First-principles data

DFT-LDA gives CuS (No. 216) an average DOS within approximately ±0.2 eV of the Fermi level of 0.753 states/eV per atom, an average electron speed at the Fermi level of 5.329 10⁵ m/s and a total energy with respect to the P63/mmc structure of 14.98 meV/atom. DFT (PBEsol) predicts that Mn (Im-3m) has a density ρ of 8.722 g/cm3, a mean nearest-neighbour (NN) spacing of 2.386 Å, an a-axis length of 2.755 Å and an average Mn-site bond length (8 nearest neighbors) of 2.386 Å. Measurements on Mn (cubic) find a density of 7.47 g/cm³ (293 K). optB88-vdW gives Sn2CdAu (No. 187) an average DOS within approximately ±0.2 eV of the Fermi level of 0.476 states/eV per atom. DFT-LDA predicts that InBN2 (No. 38) (remark: doubtful) has an orientationally averaged effective hole mass (harmonic average) of 0.351 m0. GFN1-xTB (tight binding) gives zinc-blende InP (F-43m) an isotropic shear modulus μ (Hill approximation) of 25.84 GPa, a polycrystalline Young's modulus (Hill) of 68.79 GPa, a C11 of 91.08 GPa, a C12 of 56.28 GPa, a C44 of 33.69 GPa and a Poisson's ratio from the Hill-averaged bulk and shear moduli of 0.331. As measured, it has a shear modulus of 33 GPa, a Young's modulus of 89 GPa, a C11 of 101 GPa, a C12 of 56 GPa, a C44 of 45.6 GPa and a Poisson's ratio of 0.36. PBEsol+D3 predicts that Zn5CdS6 (No. 156) (under biaxial strain of +2% in the (0001) plane) has an effective mass of electrons of 0.15 m0. DFT (PBE) gives zinc blende CuCl an a-axis length of 5.426 Å, a density ρ of 4.116 g/cm3, a mean nearest-neighbour (NN) spacing of 2.349 Å, a shortest Cl nearest-neighbour distance of 2.349 Å and a distance from chlorine to the furthest atom in its first coordination sphere of 2.349 Å. Measurements on it find a = 5.406 Å (γ, cubic, 298 K) and a density of 4.136 g/cm³ (nantokite, 298 K). r2SCAN meta-GGA gives Hg2Cd4SSe5 (No. 156) (+0.5% uniaxial strain parallel to [0001]) a ⟨ε_⊥⟩ of -0.159 %. DFT (PBE) predicts that NbVK2O6 (No. 225) has a ΔE_f of -2.30 eV per atom. PBE0@PBE predicts that CdCaSi2O6 (No. 15) (cell parameters taken from CaZnSi2O6) has a computed VBM–CBM gap of 6.61 eV. r2SCAN meta-GGA predicts that MoReO6 (No. 123) (under biaxial strain of -2% in the (001) plane) has an average DOS within approximately ±0.2 eV of the Fermi level of 0.149 states/eV per atom, an elastic strain energy of 23.40 meV/atom and a mean biaxial stress (tension positive) of -15.01 GPa. DFT (PBEsol) predicts that Cd5S3Se2 (No. 160) (under biaxial strain of -1% in the (11-20) plane) has an orientationally averaged effective hole mass (harmonic average) of 0.228 m0, an elastic strain energy of 1.224 meV/atom and a mean biaxial stress (tension positive) of -0.741 GPa.